DFT results

Task: estimate the TASK result for LaInS2 (space group R-3m).
Answer: computed smallest direct gap 3.184 eV

Task: estimate the MACE-MPA-0 (machine-learned potential) result for HfWMn4 (space group P-3m1).
Answer: volume 13 Å³ per atom

Q: What does DFT (PBEsol) give for Mg2LaSmCu4 (space group P-6m2) (-1% uniaxial strain along [0001])?
A: The net magnetic moment is 0.8 μB per atom.

Task: estimate the DFT (PBEsol) result for chalcopyrite magnesium germanium diarsenide.
Answer: hole mass (harmonic mean over directions) 0.133 m_e

Task: estimate the PBEsol+DMFT result for In3Co2Mn (space group P4/mmm).
Answer: largest lasting moment of a d shell in the paramagnet 3.432 μB and largest instantaneous moment of a d shell 3.587 μB

Task: estimate the vdW-DF-cx result for InLaRb2O4 (space group P2/m) (on the lattice of Rb2LaYO4).
Answer: hole mass (harmonic mean over directions) 1.532 m_e

Task: estimate the r²SCAN+D4 result for C4N5O3 (space group P-1) (at 4.5 GPa).
Answer: volume 10 Å³ per atom

Task: estimate the r2SCAN meta-GGA result for Al2Ba2P2O (space group I4/mmm).
Answer: density of states within about 0.2 eV of the Fermi level 0.338 states/eV per atom

Task: estimate the HSE06+D3 result for C8H24Al2N2 (space group P21/c).
Answer: density 1.058 g/cm³, mean distance to the nearest neighbour 1.197 Å and β of the conventional cell 93.02 °

Task: estimate the rVV10 result for C20H20F6O4PS12 (space group P-1) (at 3 GPa).
Answer: density of states within about 0.4 eV of the Fermi level 0.060 states/eV per atom

Q: What does PET-OMat-S (machine-learned potential) give for zirconium dodecaboride (space group Fm-3m)?
A: The volume is 8 Å³ per atom.
Experimentally, ZrB12 (Fm-3m) has a volume of 7.81 Å³/atom (140 K, diffraction).

Q: What does r2SCAN meta-GGA give for Be2Cd3Se5 (space group Imm2)?
A: The volume is 24 Å³ per atom.

Task: estimate the AM05 result for Ta3MnFe2 (space group P4/mmm) (remark: doubtful: it includes the strain energy of another functional's geometry).
Answer: formation energy -0.2 eV per atom

Task: estimate the MACE-MPA-0 (machine-learned potential) result for Nb2Se5 (space group Pmma) (remark: without LO-TO splitting).
Answer: highest zone-center phonon frequency 197 cm⁻¹

Task: estimate the r²SCANh result for Cu2PdK2Cl8 (space group C2/m).
Answer: net magnetic moment 0.2 μB per atom

Q: What does DFT-LDA give for Au3Ag2MgBa (space group C2)?
A: The computed band gap is 0.0 eV.